Computed values

compound; symmetry; case; functional; remark; result; experiment
hexagonal Ni3Pd; P-6m2, No. 187; -; MACE-MPA-0 (machine-learned potential); -; bulk modulus 194 GPa; -
monoclinic Sn3SiGe4; Cm, No. 8; under biaxial strain of -1% in the (001) plane; PBE0; doubtful: the k-mesh, or the interpolation on it, may be too coarse; calculated band gap 0.51 eV; -
SrZrO2Te; P4/mmm; -; MACE-MPA-0 (machine-learned potential); -; "C44 12.15 GPa; Poisson's ratio (Hill) 0.324"; -
Cr2AlB2 MAB phase; -; under biaxial strain of -1% in the (100) plane; DFT (PBEsol); -; "distance from chromium to the furthest atom in its first coordination sphere 2.150 Å; out-of-plane strain ε⊥ for the (100) orientation 0.442 %"; -
CoPtPd2Si4; Pm; +2% uniaxial strain along [010]; DFT (PBEsol); -; "a-axis lattice constant 5.359 Å; cell parameter along the b axis 3.501 Å; lattice parameter c 5.912 Å; calculated density 8.670 g/cc; average nearest-neighbor distance ⟨dNN⟩ 2.354 Å; minimum first-shell distance around Si 2.312 Å"; -
monoclinic Y2Si2O7; P21/m, No. 11; uniaxial [100] strain of -2%; PET-OMat-S (machine-learned potential); -; atomic volume 13.1 Å³ per atom; unstrained Y2Si2O7 (P21/m): volume 12.79 Å³/atom (diffraction)
orthorhombic Ta2O5; Cmmm, No. 65; under 5 GPa pressure; DFT (PBE); without LO-TO splitting; highest Γ-point phonon frequency 875 cm-1; -
hexagonal Zr4AlInN2; P-6m2, No. 187; -; PET-OMAD-S (machine-learned potential); -; lowest q = 0 optical phonon frequency ν_opt (minus sign if imaginary) 66.76 cm-1; -